MoSi2 (space group P4/mmm); r²SCAN; volume per atom 16.3 Å³ per atom [lab value: MoSi2 (I4/mmm): volume = 13.42 Å³/atom (diffraction)]
ordered AlAs₀.₈₇₅Sb₀.₁₂₅ (space group P4̄m2, No. 115); TASK; computed Eg^dir 2.044 eV
tungsten vanadium carbide (WV₃C₄) (space group P6̄m2, No. 187); r2SCAN+D3(BJ)-ATM; DOS near EF (about ±0.2 eV) 0.780 states/eV per atom
tantalum nickel germanide (TaNiGe) (space group P6₃mc, No. 186); r²SCAN; ρab (phonon-limited, 300 K) 134.2 μΩ·cm; phonon-induced electrical resistivity in the c direction at 300 K 14.43 μΩ·cm; electron-phonon mass enhancement parameter λ 0.273; 300 K electron mean free path 6.574 nm
Cs2SnI3Br (space group I4mm); DSH+SOC; computed bandgap 1.41 eV
ordered In₀.₂₅Ga₀.₅Al₀.₂₅P (space group I4̄2m, No. 121); SevenNet-0 (machine-learned potential) (remark: without LO-TO splitting); highest Γ-point phonon frequency 397 cm^-1
Rh5Ni (space group P4/mmm), -1% uniaxial strain along [001]; AM05; volume per atom 12.9 Å³ per atom
Ge₂Mo₃SiTi₃ (space group P6̄2m, No. 189); HSE06 (remark: without LO-TO splitting); highest Γ-point phonon frequency 451 cm^-1
MgHg3Se2Te2 (space group P3m1), at 8 GPa; r2SCANh+SOC; volume per atom 27.7 Å³ per atom
cobalt aluminum germanide (Co₃Al₂Ge) (space group Cmmm, No. 65); r²SCAN; formation enthalpy -0.38 eV/atom
Ba₃SSe₂ (space group Immm, No. 71); PBEsol; static dielectric constant 14.4
C₄HfSi₂W (space group P3m1, No. 156); r²SCAN; frequency of the lowest Γ-point optical mode (negative values denote imaginary frequencies) 58.52 cm^-1